DFT results

Formula & Symmetry & Case & Functional & Theoretical minimum direct energy gap [eV] & lab value \\
\hline
tetragonal YPO4 & I4_1/amd & keeping the YAsO4 lattice & HSE06@PBE & 7.267 & unstrained YPO4 (I41/amd): optical gap = 8.55 eV (powder, 7 K, exciton peak in VUV luminescence excitation spectrum) \\
ZrSSe & - & nanosheet & HSE03 & 1.433 & - \\
18R-ZnS & - & +1.5% biaxial strain parallel to (0001) & r²SCAN & 2.444 & unstrained ZnS (zinc blende, F-43m): band gap = 3.68 eV (direct, bulk) \\
beta-SiC & - & (001)-plane biaxial strain: -3%, cell clamped out of plane & GW (G₀W₀@PBE) & 5.652 & unstrained SiC (cubic, F-43m): smallest direct gap = 6.0 eV (300 K) \\